First-principles data

NiTeO₄ [I4₁md, no. 109] was studied in r2SCAN+U, where its mean atomic volume equals 10.9 Å3/atom.
Within DFT (r2SCAN), Fe₇Al₄Ge₆ [Im3̄m, no. 229] is found to have a largest site-resolved magnetic moment of 2.02 Bohr magnetons, a magnetic polarization J of 0.49 T and an absolute DOS spin polarization at E_F of 72 %.
BaZrO₃ [I4/mcm, no. 140] was studied in DFT (r2SCAN), where its mean atomic volume equals 14.9 Å3/atom. Experimentally, BaZrO3 (Pm-3m) has a volume of 14.73 Å³/atom (diffraction).
Within r2SCAN+U, ZnMnO₂ [Pna2₁, no. 33] is found to have a largest altermagnetic band splitting of 0.11 eV, an avg. altermagnetic splitting ΔE_avg of 0.014 eV and an energy by which the lowest altermagnetic ordering is favored over its best non-AM competitor of 13.6 meV per magnetic atom.
LaBiZnO₄ [C222₁, no. 20] (nonmagnetic calculation) was studied in r2SCAN+rVV10, where its ΔH_f equals -2.20 eV per atom.
MgTi₂O₄ [Imm2, no. 44] was studied in r2SCAN+U, where its modulus of rigidity (G) equals 73 GPa and its elastic modulus equals 182 GPa.
Within r2SCAN+rVV10, Si₂S₅ [P1, no. 1] is found to have a net magnetization of 0.00 μ_B/atom.
Within r2SCAN+rVV10, the (0001) surface of Fr₄HgSb₂ [R3̄m, no. 166] is found to have a surface energy of 0.15 J/m2.
Sc4Zr5S9 [P-6m2] was studied in r2SCAN+rVV10, where its modulus of rigidity (G) equals 83 GPa and its elastic modulus equals 206 GPa.
CoZr3S6 [Cm] was studied in DFT (r2SCAN), where its mean atomic volume equals 20.6 Å3/atom.
Within DFT (r2SCAN), AuGaHfO₃ [P2₁/c, no. 14] is found to have a calculated density of 10.22 g/cm3, a signed distance to the hull of all other phases (positive above) of 70 meV/atom and a cohesive energy of the solid of 5.96 eV per atom.
Within r2SCAN+rVV10, Zn2TeS [Pmn21] is found to have a calculated density of 5.15 g/cm3, a signed distance to the hull of all other phases (positive above) of 44 meV/atom and a cohesive energy of the solid of 2.95 eV per atom.
Sr₂FeGaAsO₃ [P4/nmm, no. 129] was studied in DFT (r2SCAN), where its ΔH_f equals -2.06 eV per atom.
The (103) surface of SrYCuFeO₅ [P4mm, no. 99] was studied in r2SCAN+U (remark: may be polar), where its surface energy equals 1.15 J/m2.
AlVBO4 [Imma] was studied in DFT (r2SCAN), where its mean atomic volume equals 8.1 Å3/atom.
Within DFT (r2SCAN), VCu [P4/nmm, no. 129] is found to have a mean atomic volume of 12.6 Å3/atom.
TiAgAu₂P₅ [P2₁/m, no. 11] was studied in r2SCAN+rVV10, where its mean atomic volume equals 18.5 Å3/atom.
TiIn₂Ge [P6₃/mmc, no. 194] was studied in DFT (r2SCAN), where its ΔH_f equals -0.04 eV per atom.
Within DFT (r2SCAN), SrIr₂O₅ [Pmma, no. 51] (remark: the magnetic order is undecided) is found to have a largest site-resolved magnetic moment of 0.32 Bohr magnetons, a magnetic polarization J of 0.00 T, an absolute DOS spin polarization at E_F of 0.00 % and a magnetic energy difference ΔE = E_other − E_FM (lowest-energy other order) of -0.5 meV per magnetic atom.
TiCoZnSb2 [Cm] was studied in r2SCAN+rVV10, where its net magnetization equals 0.00 μ_B/atom.
TaNb₂C₂ [R3̄m, no. 166] (nonmagnetic calculation) was studied in DFT (r2SCAN), where its calculated density equals 10.07 g/cm3, its cohesive energy of the solid equals 7.86 eV per atom and its electronic density of states at the Fermi level N(E_F) equals 0.317 per eV per atom.
Within DFT (r2SCAN), Mn₃Sb₈ [C2/c, no. 15] is found to have a ΔH_f of -0.06 eV per atom.
Within r2SCAN+rVV10, Sc₃Se₃S [Cm, no. 8] is found to have a mean atomic volume of 22.0 Å3/atom.
Within DFT (r2SCAN), chalcopyrite AgGaTe₂ is found to have a modulus of rigidity (G) of 18 GPa and an elastic modulus of 47 GPa.
VSnAs₂ [P3, no. 143] was studied in r2SCAN+rVV10, where its ΔH_f equals -0.31 eV per atom.
Within DFT (r2SCAN), FeSiP [P4/nmm, no. 129] is found to have a ΔH_f of -0.06 eV per atom.
Within DFT (r2SCAN), La₃Rh₄Zn₄ [Immm, no. 71] is found to have a logarithmic moment ω_log of the Eliashberg spectral function at the r2SCAN level of 7.6 meV, a r2SCAN London penetration depth λ_L in the clean limit of 72 nm, an intrinsic coherence length ξ_0 from r²SCAN of 262 nm, a relative spread of the superconducting gap Δ_k across the Fermi surface in r2SCAN of 30 % and a λ⟨ω²⟩ (r2SCAN) of 65 meV².
Li4Mn2(CO3)3(O2)3 [R3c] was studied in r2SCAN+U, where its mean atomic volume equals 11.2 Å3/atom.
Nb2V10Au3Hg [Fmm2] was studied in DFT (r2SCAN), where its ΔH_f equals -0.05 eV per atom.
Cu₂ScAlCr₈S₁₆ [P4̄m2, no. 115] was studied in hybrid DFT (HSE06), where its calculated band gap E_g equals 2.08 eV.
Within DFT (r2SCAN), V₃CrGa₂N₂ [P3m1, no. 156] is found to have a net magnetization of 0.00 μ_B/atom.
The (116) surface of Nb2Mn [I4/mmm] (no spin) was studied in DFT (r2SCAN), where its surface energy equals 2.83 J/m2.